{"compound": "K2NaCoN6O12", "space_group": "Fm-3, no. 202", "method": "GW (G₀W₀@r2SCAN)", "calculated largest Eg near the Fermi energy [eV]": 4.813, "calculated gap between the highest occupied and lowest unoccupied levels [eV]": 4.813}
{"compound": "MnPdGa2", "space_group": "P4/mmm, no. 123", "method": "PBEsol+DMFT", "largest long-lived d-shell local moment in the paramagnetic state [Bohr magnetons]": 2.341, "instantaneous d-shell moment (maximum over sites) [Bohr magnetons]": 2.833}
{"compound": "tetragonal PbTiO3", "space_group": "P4mm", "method": "MACE-MPA-0 (machine-learned potential)", "atomic volume [Å3/atom]": 14.4, "expt.": "volume 12.63 Å³/atom (diffraction)"}
{"compound": "CdHgZnS3", "space_group": "P1, no. 1", "system": "neutral Vac_S (site 2 of 4), 24-atom cell, from the pure elements", "method": "PET-OMAD-S+D3(BJ) (machine-learned potential)", "formation energy [eV]": 1.72}
{"compound": "Ag2HPO4", "space_group": "P3_112, no. 151", "system": "Cd_Ag (5-fold site), 1 in 6", "method": "DFT-r2SCAN", "substitutional energy [eV]": -0.64}
{"compound": "Ru2CoCuAl4", "system": "slab model of the (110) surface, about 8 Å thick", "method": "DFT (LDA)", "magnetic moment [Bohr magnetons per atom]": 0.00}
{"compound": "ZrPo", "space_group": "P63/mmc", "system": "(10-10) surface, 6.5 Å film", "method": "DFT-PBEsol", "electron work function [eV]": 3.65}
{"compound": "HgZn3Se4", "space_group": "Pmn2_1, no. 31", "method": "DFT-HSE06", "calculated largest Eg near the Fermi energy [eV]": 1.661, "calculated gap between the highest occupied and lowest unoccupied levels [eV]": 1.661}
{"compound": "VRh2Ga", "space_group": "P4/mmm", "system": "Au substituting for Rh, 1 in 16", "method": "DFT-PBEsol", "substitutional energy [eV]": 0.97}
{"compound": "α-MoO3", "system": "Ag_Mo, 12.5% Ag", "method": "DFT-HSE06", "remark": "doubtful", "calculated largest Eg near the Fermi energy [eV]": 1.062, "expt.": "undoped MoO3 (orthorhombic layered, Pnma): band gap 3.0 eV"}
{"compound": "Cs2Se", "space_group": "Fdd2", "system": "(010) surface, 14.4 Å film", "method": "HISS", "electron affinity (EA) [eV]": 0.66}
{"compound": "HfPdIn", "space_group": "P-62m, no. 189", "method": "HISS", "calculated band gap [eV]": 0.00}
{"compound": "Ni2AuGa", "system": "slab model of the (100) surface, about 9 Å thick (on the ordered crystal's own axes), with Pd for the outermost Ni", "method": "optB88-vdW", "electron work function [eV]": 4.52}
{"compound": "Zr2NiSi3", "space_group": "Fmmm, no. 69", "system": "Ti_Zr (next to 2 Ni and 10 Si), 1 in 8", "method": "optB86b-vdW", "electronic DOS in a window of about ±0.4 eV centered on the Fermi energy [states/eV per atom]": 0.314}
{"compound": "CuPbF6", "space_group": "R-3", "method": "DFT-r2SCAN", "magnetic moment [Bohr magnetons per atom]": 0.12}
{"compound": "CaScSe2", "space_group": "P4/nmm, no. 129", "system": "neutral Sc_Se (next to 1 Ca and 5 Sc), 32-atom cell", "method": "DFT-r2SCAN", "electronic DOS in a window of about ±0.4 eV centered on the Fermi energy [states/eV per atom]": 0.452}